With HISS, we obtain for the monoclinic BaCrCuTe$_3$ (010) surface (space group P2$_1$/m, no. 11) (t$_{film}$ = 8.4 Å) a largest on-site spin moment of 3.661 μ_B.

Calculations on Co2B (space group I4/mcm) with HSE12s (remark: doubtful: the cell isn't fully relaxed) yield a density of states within about 0.4 eV of the Fermi energy of 0.215 states/eV per atom, a spin polarization around the Fermi energy of -15.77 % and a largest on-site spin moment of 2.011 μ_B. In the lab, it shows an ordered moment of 0.8 μB (tetragonal CuAl2-type, for Co).

Calculations on rhombohedral BrRhTe (space group R3m, no. 160) with GGA-PBEsol yield an electron band mass of 0.65 m_e.

Calculations on Ba2GeP2 (space group P21/c) with rMS-RPBEl (remark: doubtful: it includes the strain energy of another functional's geometry) yield a ΔE$_f$ of -0.92 eV/atom.